Simulation summary

Crystal & Space group & Functional & Eg (r2SCAN, no SOC) [eV] & lab value \\
\hline
Sr2VN3 & C2/c & r²SCAN & 1.89 & - \\
indium monoselenide & C2/m & r²SCAN & 1.56 & InSe (ε and β): band gap 1.25 eV (298 K, direct, approximate) \\
tetragonal silver cadmium iodide & I-42m & r²SCAN & 2.21 & - \\
CdCs6Br8 & Fm-3m & r²SCAN & 3.97 & - \\
AgInS2O8 & R-3 & r²SCAN & 3.54 & - \\
Ca5Ge2Te2 & Cmce & r²SCAN & 1.28 & - \\
cubic aluminum fluoride & - & r²SCAN & 8.66 & AlF3 (R-3c): band gap 11.0 eV (approximate value) \\
Zn4RbAs3 & R-3m & r²SCAN & 0.29 & Zn4RbAs3 (P4/mmm): band gap 0.58 eV (polycrystal, Arrhenius fit of intrinsic resistivity above 595 K) \\
Au3Lu3Sb4 & I-43d & r²SCAN & 0.79 & - \\
NbTeSeI2 & C2/m & r²SCAN & 0.70 & - \\
C7H6CuIN4 & P-1 & r²SCAN & 1.44 & - \\
CuYTe2 & P-421m & r²SCAN & 1.01 & CuYTe2 (low-temperature trigonal, P-3m1): band gap 0.6 eV (ceramic) \\
SnCuLiS3 & P21/m & r²SCAN & 0.46 & - \\
Ca3P14 & P21/c & r²SCAN & 1.66 & - \\
bismuth selenide & P21/m & r²SCAN & 1.14 & Bi2Se3 (tetradymite, R-3m): band gap 0.27 eV (298 K) \\
ThNAt & P4/nmm & r²SCAN & 2.93 & - \\